Q: What does DFT (r2SCAN) give for a B-on-Be substitution (BBe) in orthorhombic BeN₂Si [#33] (on 1 of 8 sublattice sites)?
A: The lattice constant a is 4.938 Å, the lattice constant b is 5.699 Å, the lattice constant c is 4.682 Å, the mean distance from the doped site to its 4 nearest neighbours is 1.628 Å and the change in volume per atom is -1.201 %.

Task: estimate the DFT (r2SCAN) result for the (101) surface of Pt5Zn [P4/mmm] (10.7 Å film) (remark: doubtful).
Answer: density of states within about 0.2 eV of the Fermi level 1.062 states/eV per atom

Task: estimate the vdW-DF-cx result for Cd substituting for Na (site 2 of 2) in Na2LiScCl6 [R3] (1 in 6).
Answer: net spin moment of the cell 1 μB and largest spin moment on one atom 0.552 μB

Q: What does hybrid DFT (HSE06) give for AgAu₄Ba₂Sb₃ [#21]?
A: The density of states within about 0.4 eV of the Fermi level is 0.241 states/eV per atom.

Task: estimate the DFT (PBEsol) result for Ag₄Ba₂Bi₃Sb [#21].
Answer: density of states within about 0.4 eV of the Fermi level 0.360 states/eV per atom

Q: What does DFT (PBEsol) give for the (010) surface of CuGe2As3 [Cc] (11.9 Å film)?
A: The work function is 4.58 eV.

Q: What does DFT (r2SCAN) give for InLa₂ScSe₆ [#6] (remark: doubtful: the cell and its end members may not have kept one structure)?
A: The energy of mixing from ScLaSe3 and InLaSe3 in the P21/m structure is 23.9 meV/atom.

Q: What does rVV10 give for a neutral Bi monovacancy (VBi) (site 1 of 2) in Bi₄InTe₇ [#164] (36-atom simulation cell, with respect to the elemental phases)?
A: The formation energy is 1.23 eV.

Task: estimate the DFT (r2SCAN) result for Li₃MnPt₄Sn₄ [#215] (remark: not the ground state).
Answer: volume 19.7 Å³/atom

Task: estimate the BEEF-vdW result for the (001) surface of TaSi [P213] (10.0 Å film).
Answer: calculated band gap 0.00 eV

Q: What does DFT (r2SCAN) give for Ba₅S₃SeTe [#44]?
A: The energy of mixing from Ba5Se4Te and Ba5S4Te in the Immm structure is 6.068 meV/atom.

Q: What does DD-RSH-CAM give for Sc substituting for Ta in M-YTaO4 [C2/c] (1 in 4) (remark: doubtful)?
A: The calculated widest gap near the Fermi level is 3.670 eV.
Experiment gives undoped YTaO4 (C2/c) a band gap of 5.0 eV (transmittance).